Computed values

## zinc-blende SnC in F-43m
DFT-PBEsol results
hole mass (harmonic mean over directions): 0.174 m_e

## FeIn<sub>3</sub>Lu in No. 123
DFT-PBE results
net magnetic moment: 0.1 μB/atom

## ordered In<sub>0.5</sub>Ga<sub>0.5</sub>Se, 2D sheet
TPSS results
remark: doubtful
ionization energy: 5.9 eV

## ordered GaP<sub>0.2</sub>As<sub>0.8</sub> in No. 82
PBE0 results
calculated smallest direct gap: 1.927 eV
measured: GaP0.2As0.8 (alloy, F-43m): band gap = 1.65 eV (300 K, direct, electroreflectance)

## HfSe<sub>6</sub>TiZr, 2D sheet, isotropic in-plane strain of +2.4%
DFT-PBEsol results
energy relative to the unstrained cell: 10.97 meV/atom
mean in-plane stress, positive in tension: 1.862 N/m

## BiF<sub>6</sub>Li in No. 148
PET-MAD-S 1.6 (machine-learned potential) results
formation energy: -2.4 eV/atom

## Al<sub>2</sub>InO<sub>6</sub>Y in No. 164, same cell size and shape as ScInAl<sub>2</sub>O<sub>6</sub>
DFT-PBEsol results
remark: without LO-TO splitting
highest zone-center phonon frequency: 835 cm-1

## In2Al4As4BiP in P3m1
DFT-r2SCAN results
lattice constant a: 4.143 Å
lattice constant c: 20.61 Å
density: 4.756 g/cm³
mean distance to the nearest neighbour: 2.501 Å
shortest distance from Al to its first shell of neighbours: 2.359 Å
longest distance from Al to its first shell of neighbours: 2.732 Å

## ordered W<sub>0.5</sub>Mo<sub>0.5</sub> in No. 65
DFT-PBE results
lattice constant a: 3.167 Å
lattice constant b: 4.488 Å
lattice constant c: 4.488 Å
density: 14.57 g/cm³
mean distance to the nearest neighbour: 2.746 Å

## natrite (CNa<sub>2</sub>O<sub>3</sub>), +2% isotropic strain within the (010) plane
DFT-PBE results
lattice constant a: 9.138 Å
lattice constant b: 5.284 Å
lattice constant c: 6.266 Å
density: 2.380 g/cm³
mean distance to the nearest neighbour: 1.696 Å
shortest distance from C to its first shell of neighbours: 1.301 Å
measured: CNa2O3 (C2/m): a = 8.905, b = 5.237, c = 6.045 Å (on the paper's own axes); unstrained CNa2O3 (C2/m): density = 2532 kg/m³ (293 K)

## Mo<sub>2</sub>S<sub>8</sub>TaW in No. 44, +3.6% isotropic strain within the (010) plane
optB88-vdW results
density of states within about 0.4 eV of the Fermi level: 0.212 states/eV per atom

## In<sub>3</sub>NaP<sub>4</sub>Sr in No. 215
GW (G₀W₀@PBE) results
calculated band gap: 0.7 eV

## AlCMnV in No. 164, P3m1 site ordering, fraction of unlike pairs = 0%
MACE-MPA-0 (machine-learned potential) results
energy relative to the P-6m2 order: -51.06 meV/atom

## Al<sub>2</sub>As<sub>6</sub>Ga<sub>3</sub>In in No. 157, +1.6% isotropic strain within the (0001) plane
MACE-MPA-0 (machine-learned potential) results
lowest optical phonon at the zone centre (negative if imaginary): 57.85 cm⁻¹

## Si<sub>2</sub>TaTi in No. 65, same cell size and shape as HfTiSi<sub>2</sub>
DFT-r2SCAN results
remark: doubtful
density of states within about 0.2 eV of the Fermi level: 0.504 states/eV per atom

## BiLiO<sub>6</sub>W in No. 74
DFT-PBEsol results
mean electron effective mass: 0.82 m_e

## Cd<sub>2</sub>S<sub>3</sub>SeZn<sub>2</sub> in No. 156
r²SCAN+D3(BJ) results
calculated band gap: 1.3 eV

## 1T-CrSe<sub>2</sub>, -1.5% isotropic strain within the (0001) plane
rev-vdW-DF2 results
net magnetic moment: 0.7 μB/atom

## 2H-Au
DFT-PBE results
lattice constant a: 2.913 Å
lattice constant c: 4.902 Å
density: 18.16 g/cm³
mean distance to the nearest neighbour: 2.913 Å
shortest distance from Au to its first shell of neighbours: 2.913 Å
longest distance from Au to its first shell of neighbours: 2.972 Å
measured: a = 2.9, c = 4.88 Å (diffraction); Au (Fm-3m): density = 19.32 g/cm³ (cast)

## ordered Hg<sub>0.5</sub>Zn<sub>0.5</sub>Se in No. 156
MACE-MPA-0+D3(BJ) (machine-learned potential) results
volume: 26 Å³/atom

## CsCl-type AuCs
r²SCAN+D3(BJ) results
calculated smallest direct gap: 1.767 eV

## Cd<sub>3</sub>Se<sub>2</sub>SnTe<sub>2</sub> in No. 99, +3% isotropic strain within the (001) plane
r²SCAN+rVV10 results
density of states within about 0.2 eV of the Fermi level: 0.166 states/eV per atom

## SrPCl in I4mm
optB88-vdW results
lowest optical phonon at the zone centre (negative if imaginary): -109.8 cm⁻¹

## O<sub>2</sub>Si in No. 70
DFT-r2SCAN results
hole mass (harmonic mean over directions): 2.416 m_e

## LaNO<sub>2</sub>Zr in No. 24
DFT-PBEsol results
formation energy: -2.9 eV/atom

## Cl<sub>6</sub>GeSnTl<sub>2</sub> in No. 123
rSCAN results
remark: doubtful: it includes the strain energy of another functional's geometry
formation energy: -1.0 eV/atom

## ordered Al<sub>0.25</sub>Ga<sub>0.75</sub>N in No. 44
PBE+D3(BJ) results
volume: 12 Å³/atom

## ordered CdS<sub>0.5</sub>Se<sub>0.5</sub> in No. 156, under uniaxial strain of +1.5% in the [11-20] direction
Stillinger-Weber (force field) results
energy relative to the unstrained cell: 1.654 meV/atom
uniaxial stress, positive in tension: 1.316 GPa

## CuAu-I Ga<sub>0.5</sub>Al<sub>0.5</sub>As, -1% isotropic strain within the (001) plane
DFT-PBEsol results
energy relative to the unstrained cell: 1.612 meV/atom
mean in-plane stress, positive in tension: -1.137 GPa

## ordered Ta<sub>0.5</sub>Nb<sub>0.5</sub>Al<sub>5</sub> in No. 149
DFT-PBE results
remark: doubtful
density of states within about 0.4 eV of the Fermi level: 0.489 states/eV per atom

## ScGe2GaSe5 in P3m1
DFT-r2SCAN results
remark: doubtful: it includes the strain energy of another functional's geometry
formation energy: -0.7 eV/atom

## BaHfO<sub>6</sub>SnSr in No. 47
DFT-r2SCAN results
formation energy: -3.1 eV/atom